{"formula": "Zr2TiGeO8", "sg": "Cm", "case": "+3% biaxial strain in the (100) plane", "xc": "PBE0", "calculated min. direct gap [eV]": 5.757}
{"formula": "SnGe2O6", "sg": "C2/c, no. 15", "case": "+0.5% (001) biaxial strain", "xc": "HSE06@PBE", "calculated min. direct gap [eV]": 4.122}
{"formula": "BaAlBO3F2", "sg": "P-62c, no. 190", "case": "under uniaxial strain of +1.5% in the [0001] direction", "xc": "HSE06@PBE", "calculated min. direct gap [eV]": 8.309, "lab value": "unstrained BaAlBO3F2 (P-62c): optical gap 7.52 eV (UV absorption edge)"}
{"formula": "BaPbTi2O6", "sg": "Amm2, no. 38", "case": "under uniaxial strain of +1.6% in the [001] direction", "xc": "PBE", "calculated min. direct gap [eV]": 2.547}